FeWCl6 (space group Cm) by r²SCAN+U+rVV10 => mean atomic volume 24.6 Å3/atom
CsAg3F9 (space group P6/mmm) by DFT-r2SCAN => mean atomic volume 17.3 Å3/atom
Ni3B2 (space group P4/mbm) by DFT-r2SCAN => mean atomic volume 8.3 Å3/atom
Cu4GeO4 (space group C2/m) by DFT-r2SCAN => mean atomic volume 11.2 Å3/atom
CdTi2Se4 (space group C2/m) by DFT-r2SCAN => mean atomic volume 22.0 Å3/atom
Sn2Ge (space group P42/ncm) by DFT-r2SCAN => mean atomic volume 31.9 Å3/atom
In2CrO3 (space group Cm) by r²SCAN+U => mean atomic volume 14.6 Å3/atom
Cu2RuS3 (space group I4/mmm) by r²SCAN+rVV10 => mean atomic volume 14.6 Å3/atom
MnTcO4 (space group P2/c) by DFT-r2SCAN => mean atomic volume 9.9 Å3/atom
TiNF (space group P2_1/c), spin-unpolarized by DFT-r2SCAN => mean atomic volume 11.4 Å3/atom
In4Si (space group P21/m) by DFT-r2SCAN => mean atomic volume 25.9 Å3/atom
PdSb2 (space group Pnnm) by r²SCAN+rVV10 => mean atomic volume 23.6 Å3/atom [experiment: PdSb2 (Pa-3): volume = 22.45 Å³/atom (diffraction)]